When Fe₂MoTi₃ in P4/mmm is calculated with mBEEF, the near-Fermi-level density of states (DOS, window half-width ≈ 0.4 eV) is 0.626 states/eV per atom.
When a (100) slab of Au₂BiIn₂ in Cmc2₁ (film thickness 6.4 Å) is calculated with PBEsol+D3(BJ) (remark: doubtful: it includes the strain energy of another functional's geometry), the surface energy per unit area is 1.2 J m-2.
We ran LDA on a neutral As vacancy (next to 3 Al and 1 Ga) in GaAl3PAs3 in P3m1 (32-atom cell) (remark: doubtful: the moment doesn't fit the electron count, so bands are partly filled on this k-mesh) and found that its total magnetic moment per cell is 0.660 μB and its largest single-site spin moment (m_max) is 0.114 μB.
We ran HSE06 on Sn substituting for Ga in Ba5InGa2 in Fmmm (1 in 8) and found that its substitution energy is -1.0 eV.
We ran r2SCAN on iridium substituting for tantalum (Ir_Ta) in B-O₅Ta₂ in C2/c (substitution level 1/8) (remark: doubtful: the result may have an error that comes from the set-up or the analysis) and found that its largest single-site spin moment (m_max) is 0.796 μB.
When molybdenum substituting for tungsten (Mo_W) in ε-Fe2N-type CW₂ (substitution level 1/18) is calculated with r2SCAN, the substitution energy is -0.2 eV.
When a neutral nickel monovacancy (V_Ni) (site 1 of 3) in Co₄Fe₃Ni₅ in P2/m (simulation box of 24 atoms) is calculated with PBEsol, the mean outward relaxation of the nearest neighbours around the defect is -0.029 Å and the maximum host-atom displacement is 0.049 Å.
When GaIn₄MgO₈ in R3m is calculated with r2SCAN, the calculated VBM–CBM gap is 0.0 eV.
We ran MACE-MPA-0 (machine-learned potential) on a neutral oxygen monovacancy (V_O) (site 1 of 4) in Q-phase NaNbO₃ (vs. pure elements, 40 atoms/cell) (remark: doubtful: a label or description may not fit the structure that was computed) and found that its formation energy E_f is 4.3 eV.
In experiments on As2CdGe (I-42d), the shear modulus is 29.5 GPa, the Young's modulus is 74 GPa, the C11 is 98 GPa (single crystal), the C12 is 59.6 GPa (chalcopyrite, single crystal, 290 K, ultrasonic wave velocity), the C13 is 59.6 GPa (single crystal) and the C33 is 83.4 GPa (chalcopyrite, single crystal, 290 K, ultrasonic wave velocity). When chalcopyrite As₂CdGe is calculated with r2SCAN, the Hill shear modulus is 30.86 GPa, the aggregate Young's modulus Y (VRH) is 79.29 GPa, the C11 is 92.42 GPa, the C12 is 46.09 GPa, the C13 is 48.72 GPa and the C33 is 81.23 GPa.
We ran TM on a neutral zinc monovacancy (V_Zn) in Co₂Hf₃Zn₃ in P31m (simulation box of 24 atoms) and found that its near-Fermi-level density of states (DOS, window half-width ≈ 0.4 eV) is 0.687 states/eV per atom.
When a film with its surfaces parallel to the (110) planes of BaZn (slab thickness of about 11 Å) is calculated with optB88-vdW, the calculated VBM–CBM gap is 0.0 eV.